| formula | space group | system | theory | remark | calculated E_gap [eV] | experimental value |
|---|---|---|---|---|---|---|
| Ca7Sb3O2 | I4/mmm, tetragonal | - | HISS | - | 0.0 | - |
| cesium rubidium lanthanum oxide CsRbLa2O4 | P-6m2, hexagonal | - | DSH | - | 5.7 | - |
| Hf3Ti2In3 | Immm | - | SOGGA | - | 0.0 | - |
| NbPt4Se8Te2 | P3m1 | +2.4% biaxial strain in the (0001) plane, other dimensions held | rMS-RPBEl | - | 0.0 | - |
| yttrium oxide Y5O7 | C2/m, monoclinic | - | r2SCAN+D3(BJ) | - | 0.0 | - |
| In3Ga2As5 | I-4m2 | on the lattice of In3Ga2Sb5 | DFT-HSE06 | - | 0.0 | - |
| intermetallic ZrIr6Al | P4/mmm, tetragonal | -1% uniaxial strain parallel to [001] | DFT-HSE06 | - | 0.0 | - |
| C3S2 | Cmce, orthorhombic | [100], [010] shear strain component = +3% | PBE0 | - | 3.5 | - |
| rock-salt YN | Fm-3m | +0.8% biaxial strain in the (110) plane | GW (G0W0@r2SCAN) | - | 0.8 | unstrained YN (Fm-3m): band gap 1.5 eV |
| intermetallic PrAgAl3 | I4mm, tetragonal | biaxially strained by -0.75% in the (100) plane | BEEF-vdW | - | 0.0 | - |
| Au6InSb | Pmm2 | -3% uniaxial strain along [100] | DFT-HSE06 | - | 0.0 | - |
| SnTi3C2Se2 | P3m1, trigonal | - | DFT-PBEsol | - | 0.0 | - |
| platinum palladium arsenide PtPd5As | P4/mmm, tetragonal | biaxially strained by +1.5% in the (001) plane | DFT-HSE06 | - | 0.0 | - |
| D03 Mn3Ga | Fm-3m, cubic | - | PBEsol+DMFT | not the ground state | 0.0 | Mn3Ga (tetragonal DO22, I4/mmm): band gap 0 eV (a metal, no gap) |
| cadmium zinc oxide Cd4ZnO5 | R3m, rhombohedral | 8 GPa | DFT-HSE06 | - | 1.0 | Cd0.8Zn0.2O (alloy, Fm-3m): optical gap 2.52 eV (film, Optical gap) |
| AuS2Cl | C2221 | +1% uniaxial strain along [100] | PBEsol+D3 | - | 1.2 | - |
| lanthanum yttrium aluminum oxide LaYAl2O6 | Imm2, orthorhombic | +1.6% uniaxial strain parallel to [100] | HSE06@PBE | - | 5.9 | - |
| intermetallic CrMn2Ni | Fm-3m, cubic | - | PBEsol+SOC | doubtful | 0.0 | - |
| calcium lead selenide Ca3PbSe4 | P4/mmm, tetragonal | - | DFT (LDA) | - | 1.0 | - |
| potassium strontium cadmium telluride K2SrCd2Te4 | C2/m, monoclinic | biaxially strained by -1.6% in the (010) plane | mBJ | - | 2.1 | - |
| Cl | I4/m, tetragonal | - | B1WC | - | 4.1 | - |
| intermetallic Nb5MoSn2 | P-4m2, tetragonal | biaxially strained by -1% in the (001) plane | SOGGA11 | - | 0.0 | - |
| lanthanum nickel hafnium oxide La2NiHfO6 | R-3, rhombohedral | - | DFT-HSE06 | not the ground state | 5.1 | - |
| Hf2ZrCrN4 | Pmmm | - | DFT-r2SCAN | - | 0.0 | - |
| Ga2Al2NAs3 | P3m1, trigonal | - | DFT-HSE06 | - | 0.0 | - |
| C10H12O8 | P-1, triclinic | 4.5 GPa | rVV10 | - | 2.8 | - |
| BaGa2Se2Te2 | Cccm, orthorhombic | - | SCAN+rVV10 | - | 1.2 | - |
| Pt4TiSSe9 | P3m1, trigonal | - | r2SCANh | - | 0.3 | - |
| gadolinium copper oxide Gd2CuO4 | I4/mmm, tetragonal | 8 GPa | DFT-r2SCAN | - | 0.0 | Gd2CuO4 (I4/mmm) at ambient pressure: optical gap 1.36 eV |
| tungsten titanium oxide WTi2O6 | P-31m, trigonal | - | DFT-HSE06 | - | 0.0 | - |
| intermetallic Fe5GaIn2 | P4/mmm, tetragonal | 10 GPa | PBEsol+DMFT | - | 0.0 | - |
| HgSiSe | P3m1, trigonal | 3 GPa | DFT (LDA) | - | 0.0 | - |